Computed values

[Boltzmann equation in r²SCAN+rVV10, with Li's mass set to 107.9] chalcopyrite LiInTe2, temperature: 300, mass of: Li, mass: 107.9: average lattice thermal conductivity at 300 K (BTE, r2SCAN) with the atomic mass of one element changed = 2.54 W m-1 K-1, lattice thermal conductivity along the most conductive direction at 300 K (BTE, r2SCAN, atomic mass of one element changed) = 2.98 W m-1 K-1, minimum over directions of the lattice thermal conductivity κl at 300 K from r2SCAN Boltzmann transport with mass substitution on one element = 2.32 W m-1 K-1, κL,max/κL,min at 300 K (r²SCAN, BTE, mass of one element modified) = 1.29, isotopically pure average lattice thermal conductivity at 300 K (r2SCAN, BTE, one element's mass changed) = 2.59 W m-1 K-1, average phonon linewidth-to-frequency ratio at 300 K from the r2SCAN Boltzmann transport equation with the mass of one element modified = 1.60 %
[DFT (r2SCAN)] triclinic BaSi7P10 [P1]: electronic contribution to the dielectric constant from r2SCAN = 10.01
[Boltzmann equation in r²SCAN] tetragonal Zn2GeSiP4 [I-4], temperature: 500: mean κ_lat at T = 500 K obtained by solving the phonon Boltzmann equation with r2SCAN force constants = 16.76 W m-1 K-1, lowest directional κL at 500 K (r2SCAN, phonon BTE) = 16.36 W m-1 K-1, r2SCAN Boltzmann-transport lattice thermal conductivity anisotropy (highest/lowest direction) at 500 K = 1.04, mean relative phonon linewidth at 500 K (BTE, r2SCAN) = 1.37 %, proportion of κL due to wave-like phonon tunnelling at 500 K (Boltzmann equation, r2SCAN) = 0.82 %
[DFT (r2SCAN)] hexagonal Pt2Si3 [P6_3/mmc]: width of the spectral range with hyperbolic behavior = 0.00 eV, C* (CIE L*C*h) = 3, L* = 71, a* (CIE 1976 L*a*b*) = 3, colour coordinate b* = 2, plasma energy (minimum over polarisation directions) = 4.94 eV
[isotropic Eliashberg theory in r²SCAN] hexagonal Ta2V3Si [P6_3/mmc]: r2SCAN superconducting transition temperature from isotropic Eliashberg theory = 8.1 K
[DFT (r2SCAN)] triclinic Fe4Ni3(013) surface [P-1]: electron work function = 4.90 eV
[DFT (r2SCAN)] trigonal Ba2GaSn3 [P3m1]: bulk modulus K = 38 GPa
[DFT (r2SCAN)] Nb2GaC MAX phase: lowest principal resistivity ρ_min at 300 K (phonon scattering only) = 18.62 uOhm cm
[r²SCAN+rVV10, without spin-orbit coupling, over all directions] orthorhombic YAlTe3 [Ama2]: electron effective mass = 0.50 m0
[DFT (r2SCAN)] PrMgPt [P-62m]: cell volume per atom = 22.9 Å³/atom; vs expt.: volume = 22.48 Å³/atom (diffraction)
[DFT (r2SCAN)] Mg4TiN4 [Cmcm], temperature: 900, carriers: holes, doping: 19: second-best-axis μp at 900 K computed with AMSET = 1 cm²/Vs, POP share of the total hole scattering rate at 900 K (pure crystal) = 82 %, intrinsic hole–polar-phonon scattering rate at 900 K = 444.9 per ps, μp from AMSET at 900 K and 10¹⁹ holes/cm³ = 1 cm²/Vs, AMSET electrical conductivity at 900 K for a hole concentration of 10¹⁹ cm⁻³ = 1 S/cm, (S²σ)_max for hole doping along the highest-PF axis (AMSET, T = 900 K) = 10.7 μW/(cm K²)
[r²SCAN+rVV10] Ta2Ge [I4/mcm]: ωp,mid/ωp,max (principal values) = 0.76, solar absorptance of a flat surface = 45 %, visible light transmission (VLT) at 10 nm film thickness = 20 %, −Re(ε)/Im(ε) at a wavelength of 1550 nm = 0.23, power reflection coefficient at 1550 nm = 70 %, difference in reflectivity between polarization directions at a wavelength of 1550 nm = 10 points